First-principles data

Formula	Space group	Case	Functional	Remark	Result	expt.
hexagonal titanium aluminide	P-6m2, hexagonal	(0001) plane strained biaxially by -2%	DFT (LDA)	-	density of electronic states g(E) within roughly 0.2 eV on either side of the Fermi level 1.068 states/eV per atom; ⟨v_F⟩ 3.251 10⁵ m/s; direction-averaged in-plane stress σ_ip (positive for tension) -4.947 GPa	-
hexagonal SnTa3	P6_3/mmc, hexagonal	-	DFT-PBEsol	-	V/N 18.5 Å³ per atom	SnTa3 (Pm-3n): volume 18.36 Å³/atom (diffraction)
GaInS2	-	2D sheet, under an in-plane biaxial strain of -0.5%	DFT-PBEsol	doubtful	ionisation energy 6.59 eV	-
Hf2Zr3O10	I4/mmm	+1% biaxial strain in the (001) plane	DFT-PBEsol	-	a-axis length 3.605 Å; lattice constant c 25.15 Å; mass density 8.033 g/cm3; average nearest-neighbor distance 2.194 Å; minimum distance from Hf to its nearest neighbors 2.191 Å; maximum first-shell Hf–neighbour separation r_max 2.191 Å	-
TiZrS6	-	2D sheet, under an in-plane biaxial strain of +3%	DFT-PBEsol	doubtful	ionisation energy 5.83 eV	-
orthorhombic Au3PdSr2Ge4	Ibam, orthorhombic	ordered, space group Ibam, 50% unlike pairs	DFT-PBEsol	-	V/N 20.6 Å³ per atom	-
ThFeSe3	Cmcm	-	SevenNet-l3i5 (machine-learned potential)	-	arithmetic mean of the Voigt and Reuss shear moduli 34.10 GPa; aggregate Young's modulus Y (VRH) 92.52 GPa; Hill-averaged Poisson ratio 0.356; longitudinal sound speed in the polycrystalline material 4.243 km s⁻¹; speed of sound (shear waves, polycrystal) 2.004 km s⁻¹; θ_D from elastic constants 245.2 K	-
51R-SiC	R3m	-	PET-MAD-S 1.6 (machine-learned potential)	-	formation energy -0.34 eV/atom	SiC (phase not stated): formation enthalpy -65.3 kJ/mol, or -0.338 eV/atom (298 K, marked uncertain)
akimotoite (MgSiO3)	R-3	-	DFT-PBEsol	-	a-axis length 4.746 Å; lattice constant c 13.59 Å; mass density 3.772 g/cm3; average nearest-neighbor distance 1.817 Å	a = 4.722, c = 13.56 Å (ilmenite, hexagonal setting, powder X-ray diffraction), density 3.81 g/cm³ (ilmenite, from X-ray cell)
berndtite (tin disulfide)	P-3m1, trigonal	+1% uniaxial strain parallel to [1-100]	PBE+D3(BJ)	-	frequency of the lowest Γ-point optical mode (negative values denote imaginary frequencies) 195.0 cm-1	-
Ba2SrTi3O9	Pm	+2.4% biaxial strain in the (001) plane, other dimensions held	r2SCAN+rVV10	doubtful	harmonic average of the effective mass of holes over crystal directions 1.284 m_0	-
orthorhombic Al3NiPtMo	Amm2, orthorhombic	+2.4% uniaxial strain parallel to [100]	DFT (r2SCAN)	-	maximum first-shell Mo–neighbour separation r_max 2.942 Å; strain averaged over the two transverse directions -0.834 %	-
monoclinic Ru3TiO8	C2/m, monoclinic	-	DFT (r2SCAN)	-	a-axis length 9.063 Å; b lattice parameter 6.107 Å; lattice constant c 4.549 Å; mass density 6.320 g/cm3; average nearest-neighbor distance 1.940 Å; conventional unit-cell parameter β 90.28 °	-
tetragonal Ti2AgScO6	I-42m, tetragonal	-	PBE+U	-	theoretical E_g (direct) 1.770 eV	-
cubic AlZnAu	F-43m, cubic	at the lattice parameters of PtZnAl	rSCAN	-	density of electronic states g(E) within roughly 0.2 eV on either side of the Fermi level 0.313 states/eV per atom; ⟨v_F⟩ 12.79 10⁵ m/s	-
KLi7O4	P-43m	-	DFT-PBE	-	V/N 10.2 Å³ per atom	-